Simulation summary

Ba substituting for Cs in CsCd4As3 (P4/mmm) (1 in 4) was studied in r2SCAN meta-GGA, where its lattice parameter along the a axis equals 4.558 Å, its cell length c equals 10.57 Å, its average bond length at the dopant site (20 nearest neighbors) equals 4.125 Å and its relative change in volume per atom equals -2.733 %.
Within rev-vdW-DF2, a Bi_Mo center in WMoTe4 (P-3m1, #164) (doped with 16.7% bismuth) is found to have a lattice parameter along the a axis of 3.595 Å, a cell length c of 28.09 Å, an average bond length at the dopant site (6 nearest neighbors) of 3.038 Å and a relative change in volume per atom of 3.130 %.
Within DFT (PBEsol), Sc2AlInN4 (Pmm2, #25) (-1.6% biaxial strain in the (001) plane, indexed on the ordered cell) is found to have a lattice parameter along the a axis of 3.088 Å, a unit-cell parameter b of 4.400 Å and a cell length c of 6.281 Å.
Within DFT (PBE), Ga substituting for Pb in PdPb2 (I4/mcm) (1 in 16) is found to have a lattice parameter along the a axis of 6.971 Å, a cell length c of 5.927 Å, an average bond length at the dopant site (15 nearest neighbors) of 3.395 Å and a relative change in volume per atom of -1.543 %.
Sn2Si (Imma, #74) was studied in r2SCAN meta-GGA, where its lattice parameter along the a axis equals 4.333 Å, its unit-cell parameter b equals 4.375 Å and its cell length c equals 18.75 Å.
CuAl2-type Zr2Ni was studied in DFT (PBE), where its lattice parameter along the a axis equals 6.500 Å and its cell length c equals 5.241 Å. In the lab, it shows a = 6.483, c = 5.267 Å (CuAl2 (C16) type, 298 K).
W substituting for Mo (site 2 of 2) in β′-MoO3 (P21/c) (1 in 8) was studied in DFT (PBEsol), where its lattice parameter along the a axis equals 7.345 Å, its unit-cell parameter b equals 7.589 Å, its cell length c equals 10.71 Å, its average bond length at the dopant site (6 nearest neighbors) equals 1.934 Å and its relative change in volume per atom equals -0.076 %.
Within r2SCAN meta-GGA, La substituting for Sr in SrAg2 (Imma) (12.5% La) is found to have a lattice parameter along the a axis of 4.801 Å, a unit-cell parameter b of 7.702 Å, a cell length c of 8.265 Å, an average bond length at the dopant site (16 nearest neighbors) of 3.554 Å and a relative change in volume per atom of -0.379 %.
Si substituting for Ga in In2GaAlSb4 (Pmm2) (1 in 4) was studied in DFT (PBEsol), where its lattice parameter along the a axis equals 4.481 Å, its unit-cell parameter b equals 8.964 Å, its cell length c equals 6.350 Å, its average bond length at the dopant site (4 nearest neighbors) equals 2.642 Å and its relative change in volume per atom equals 0.808 %.
monoclinic ZrO2 (P21/c) was studied in DFT (PBEsol), where its lattice parameter along the a axis equals 5.128 Å, its unit-cell parameter b equals 5.212 Å, its cell length c equals 5.296 Å, its D_calc equals 5.864 g cm⁻³, its average nearest-neighbor distance equals 2.083 Å and its ∠(a, c) of the conventional cell equals 99.61 degrees. When it is measured, a = 5.147, b = 5.204, c = 5.313 Å (X-ray powder diffraction, on the paper's own axes) and the density is 5.826 g/cm³ (baddeleyite).
H2CoO2 (C2/m) was studied in r2SCAN+rVV10, where its lattice parameter along the a axis equals 5.524 Å, its unit-cell parameter b equals 3.124 Å and its cell length c equals 4.516 Å.
rock-salt ScAs was studied in r2SCAN meta-GGA, where its lattice parameter along the a axis equals 5.483 Å. Experiment gives it a = 5.464 Å (NaCl type, 298 K).